Computed values

ZrPtS2Se2 [Pm], sheet, 1 layer by PET-MAD-S 1.6+D3(BJ) (machine-learned potential) => cleavage energy Ecl 0.38 J m-2
ordered GeTe0.25Se0.75, sheet by PBE => mean nearest-neighbour distance 2.576 angstrom, thickness d from the bottommost to the topmost atom 3.141 angstrom, unit-cell edge length a 8.612 angstrom, lattice parameter b 9.154 angstrom, average distance between Te and its 3 nearest neighbours 2.823 angstrom, average distance between Se and its 3 nearest neighbours 2.623 angstrom
(11-20)-oriented Sn2AuPt surface [P-3m1], 6.4 Å thick film by PBE => mean nearest-neighbour distance 2.725 angstrom, geometric slab thickness excluding atomic radii 4.317 angstrom, shortest nearest-neighbor distance 2.671 angstrom
rutile (TiO2), (001) surface, 4.4 Å thick film by HSEsol => theoretical lowest direct bandgap 2.916 eV; vs measured: bulk TiO2 (rutile, P42/mnm): smallest direct gap 3.2 eV
ordered Hf0.5Zr0.5O2 [Pc], neutral V_Zr, 24-atom cell, chemical potentials of the pure elements by SevenNet-0 (machine-learned potential) => E_form 15.15 eV
ordered PtGe0.5Si0.5 [Pmn21] by MACE-MPA-0 (machine-learned potential) => shear modulus (VRH average) 53.77 GPa, polycrystalline Young's modulus (Hill) 146.0 GPa, highest phonon frequency at q = 0 for the cell used in the calculation 355.0 cm^-1, Poisson's ratio (Voigt–Reuss–Hill average) 0.357, longitudinal sound speed in the polycrystalline material 4.356 km/s, polycrystalline transverse sound velocity 2.052 km/s
SnVS4 [C2/m], sheet, 2-layer slab by LDA => E_vac − EF 6.16 eV
Ta2O5 [Cmmm], (100) surface, 7.7 Å film by PBEsol => theoretical lowest direct bandgap 3.097 eV; vs measured: bulk Ta2O5 (Amm2): band gap 4.0 eV (powder, diffuse reflectance)
(11-20)-oriented rhombohedral perovskite GaLaO3 surface, 11.1 Å thick film by PBEsol => ionization energy 6.28 eV
Cu5Au [P2/m] by PBE => V/N 13.1 Å³ per atom
CdPt5As [P4/mmm], Pb_As, site fraction 1/4 by WC (remark: doubtful: it includes the strain energy of another functional's geometry) => substitutional energy 1.87 eV
WTaSe2Te2 [P-6m2], Al_W, site fraction 1/4 by rev-vdW-DF2 => substitutional energy 1.45 eV
In3GaP4 [Amm2], Sn substituting for Ga, under -0.75% of biaxial strain in the (001) plane, 1 in 4 by PBEsol => unit-cell edge length a 4.048 angstrom, lattice parameter b 8.100 angstrom, c-axis length 11.81 angstrom, mean dopant-site bond length (CN = 4) 2.599 angstrom, relative change in volume per atom 1.517 %
AlCo2O4 [Imma], neutral Co_Al, 28-atom cell, chemical potentials of the pure elements by PBE => E_form 4.62 eV
Y2TaNbO8 [P2] by SevenNet-0+D3(BJ) (machine-learned potential) => polycrystalline transverse sound velocity 3.126 km/s, Debye temperature derived from elastic moduli 449.6 K
(11-20)-oriented ZnYPO surface [R-3m], 9.6 Å thick film by PBEsol => mean nearest-neighbour distance 2.265 angstrom, geometric slab thickness excluding atomic radii 8.206 angstrom, shortest nearest-neighbor distance 2.144 angstrom
Pb2Rh [I4/mcm] by PBEsol => unit-cell edge length a 6.675 angstrom, c-axis length 5.824 angstrom, crystallographic density Dx 13.24 g/cm³, mean nearest-neighbour distance 2.886 angstrom, shortest nearest-neighbor distance 2.886 angstrom; vs measured: a = 6.664, c = 5.865 Å (C16 type)
ReMoS4 [Cm] by PBE (remark: doubtful: it includes the strain energy of another functional's geometry) => enthalpy of formation -0.60 eV per atom
Nb3V2N5 [Amm2], (010) surface, 7.1 Å film by PBEsol => mean nearest-neighbour distance 2.075 angstrom, geometric slab thickness excluding atomic radii 5.581 angstrom, shortest nearest-neighbor distance 2.031 angstrom
(010)-oriented WTaGe2Si2 surface [Amm2], 7.0 Å thick film by PBEsol => density of states within about 0.2 eV of the Fermi energy 0.676 states/eV per atom
SnGe [Imm2], (010) surface, 13.1 Å film, hydrogen-capped by SevenNet-0 (machine-learned potential) => E_surf with the bulk solid and H2 molecules as reference states 0.175 J m-2
NaK2Cl3 [P-3m1], Ba_K, site fraction 1/8 by PBEsol => substitutional energy 0.96 eV
(110)-oriented Au4Mn surface [I4/m], 9.1 Å thick film by r²SCAN (remark: doubtful: it includes the strain energy of another functional's geometry) => E_surf 1.15 J m-2
(11-20)-oriented RbAsF6 surface [R-3], 11.7 Å thick film by RPBE (remark: doubtful: it includes the strain energy of another functional's geometry) => E_surf 0.03 J m-2
MoTiN2 [P-6m2] by r2SCAN+rVV10 => density of states within about 0.2 eV of the Fermi energy 0.283 states/eV per atom, avg. Fermi velocity vF 2.184 10⁵ m/s
inverse perovskite InLa3N by r²SCAN => unit-cell edge length a 5.138 angstrom; vs measured: a = 5.102 Å (single crystal, single-crystal diffraction)
(100)-oriented ZnSiO3 surface [C2/m], 11.8 Å thick film by AM05 => EA 4.93 eV
CdO [Fm-3m] by r2SCAN+D3(BJ) (remark: doubtful: the gap is so narrow that the bands may be crossed or inverted) => theoretical electronic band gap 0.04 eV; vs measured: optical gap 2.5 eV (direct)
HfSrSb4 [Aem2], W_Hf, site fraction 1/4 by PBE => unit-cell edge length a 18.45 angstrom, lattice parameter b 6.226 angstrom, c-axis length 6.068 angstrom, mean dopant-site bond length (CN = 9) 3.030 angstrom, relative change in volume per atom 0.257 %
ZrVF6 [I4/mmm], Ti substituting for V, 1 in 4 by PBEsol => net spin magnetic moment per cell 1 μB, maximum site-projected spin moment 2.071 μB
Si2GeO6 [C2] by HSE06@PBE => theoretical electronic band gap 6.47 eV
PdCoFe2 [Cmcm] by PBEsol => enthalpy of formation 0.07 eV per atom